Calculated properties

compound; symmetry; system; experiment; functional; remark; result
beta-K2SO4-type dibarium silicate; -; neutral vacant Ba site (Va_Ba) (20-fold site), calculated in a cell of 28 atoms; -; DFT (PBEsol); -; "net spin moment of the cell 2 μB; largest spin moment on one atom 0.326 μB"
BN; -; neutral B vacancy in a sheet, under +1.6% of biaxial strain in its plane, 32-atom cell; -; DFT (PBE); -; ionization energy 5.95 eV
rubidium hexaiodostannate(IV) (Rb2SnI6); Fm-3m; -; volume = 43.36 Å³/atom (diffraction); DFT (PBEsol); -; volume 41.8 Å³/atom
Ba2SrTi3O9; P4mm; neutral vacant Ti site (Va_Ti) (site 2 of 3), 30-atom supercell, elemental reference states; -; MACE-MPA-0 (machine-learned potential); -; formation energy 13.34 eV
ordered Sc0.5In0.5N; R-3m; (11-20) slab, 8.2 Å thick; -; DFT (LDA); doubtful: it includes the strain energy of another functional's geometry; surface energy 2.39 J/m2
niobium diarsenide (NbAs2); I4/mmm; (110) slab, 7.2 Å thick; -; DFT (PBEsol); -; surface energy 0.97 J/m2
MoAl12; Im-3; neutral interstitial B (B_i), 26-atom cell, Mo-rich growth conditions; -; RPBE; doubtful: it includes the strain energy of another functional's geometry; formation energy 0.97 eV
MnP-type PdSi; Pnma; -; -; RPBE; -; density of states within about 0.2 eV of the Fermi level 0.273 states/eV per atom
zinc-blende InSb; F-43m; (110) surface, 9.4 Å film; ionisation energy = 4.77 eV (single crystal, (110) face, 300 K, p-type, 5e14 cm-3, photoelectric emission); revPBE; -; ionization energy 4.48 eV
VCoCu; I4mm; (100) slab, 7.5 Å thick; -; DFT (PBE); -; "mean distance to the nearest neighbour 2.385 Å; distance between the film's outermost nuclei 6.278 Å; shortest distance between two atoms 2.301 Å"
elemental bismuth-I; -; (10-11) slab, 7.6 Å thick; -; DFT (PBE); -; "mean distance to the nearest neighbour 3.125 Å; distance between the film's outermost nuclei 5.525 Å; shortest distance between two atoms 3.125 Å"
Hf2TiNb2C2N3; Imm2; -; -; PET-OMat-S (machine-learned potential); -; "transverse speed of sound in a polycrystal 3.874 km/s; elastic Debye temperature 571.5 K"
V2SnPtS4Se4; -; sheet; -; DFT (PBE); -; formation energy -0.47 eV/atom
ordered Sn0.25Ge0.75Se0.25S0.25Te0.5; Pm; -; -; hybrid DFT (HSE06); -; theoretical band gap 1.03 eV
MoPt2Si3; Pmc21; -; a = 3.484, b = 9.151, c = 5.482 Å (293 K, diffraction, on the paper's own axes); DFT (PBEsol); -; "lattice constant a 3.482 Å; lattice constant b 9.149 Å; lattice constant c 5.472 Å"
LiIrGa2; -; (110)-oriented film, ~8 Å thick, outermost Li replaced by Cd; -; rev-vdW-DF2; -; density of states within about 0.2 eV of the Fermi level 0.432 states/eV per atom
NiZnAs2Te2; Pmn21; -; -; DFT (LDA); -; theoretical band gap 0.00 eV
fcc titanium; -; -; -; DFT (LDA); -; density of states within about 0.4 eV of the Fermi level 1.625 states/eV per atom
Hg3S2Te; P3m1; (11-20) slab, 8.5 Å thick; -; DFT (LDA); -; surface energy 0.22 J/m2
ordered Al0.25Ga0.75As; Cm; -; Al0.25Ga0.75As (alloy, F-43m): band gap = 1.81 eV (film, 300 K, direct, reflectivity); HSE06@PBE; -; theoretical smallest direct gap 1.495 eV
ordered Hf0.5Ti0.5AsBr; Pm; freestanding sheet, 2 layers thick; -; PBE+D3(BJ); -; cleavage energy 0.46 J/m2
GeSi2N4; P21/m; (010) slab, 4.4 Å thick; -; HSE06@PBE; -; ionization energy 6.72 eV
TiSnTe4; P2/m; neutral vacant Ti site (Va_Ti), 24-atom supercell, elemental reference states; -; PBE+D3(BJ); -; formation energy 3.06 eV
TlInS2-II; R-3m; neutral S vacancy, 28-atom cell, from the pure elements; -; PET-OMAD-S (machine-learned potential); -; formation energy 2.23 eV
ordered In0.5Ga0.5N; P-4m2; neutral vacant N site (Va_N), -0.5% biaxial strain in the (001) plane of the ordered structure, 32-atom supercell; In0.5Ga0.5N (alloy, wurtzite, P63mc): band gap = 1.75 eV (film, 295 K, optical absorption); DFT (LDA); -; "theoretical widest gap near the Fermi level 1.382 eV; theoretical gap between filled and empty levels 0.000 eV"
ordered In0.5Al0.5As0.25Sb0.75; Pmm2; Ti dopant on an In site (Ti_In) (next to 2 As and 2 Sb), 1 out of 8; -; DFT (r2SCAN); doubtful: it includes the strain energy of another functional's geometry; substitution energy 0.50 eV
ordered Sc0.75Ga0.25N; I4/mmm; (100) slab, 6.7 Å thick; -; DFT (PBE); -; theoretical band gap 1.05 eV
MoGeSi; P21/m; -; -; PET-OMat-S (machine-learned potential); without LO-TO splitting; highest zone-center phonon frequency 407 cm-1
Cd3SSe2; Cm; neutral vacant Se site (Va_Se) (site 4 of 4), 24-atom supercell, elemental reference states; -; DFT (PBEsol); -; formation energy 2.48 eV
YScSi2O7; C2; neutral vacant Si site (Va_Si), 33-atom supercell, elemental reference states; -; MACE-MPA-0 (machine-learned potential); -; formation energy 12.34 eV
TiNbRu2; P4/mmm; (110) slab, 6.5 Å thick; -; DFT (r2SCAN); doubtful; density of states within about 0.2 eV of the Fermi level 0.693 states/eV per atom
CdCl2-type nickelous chloride; -; freestanding sheet, 1 ML; -; rev-vdW-DF2; -; largest spin moment on one atom 1.424 μB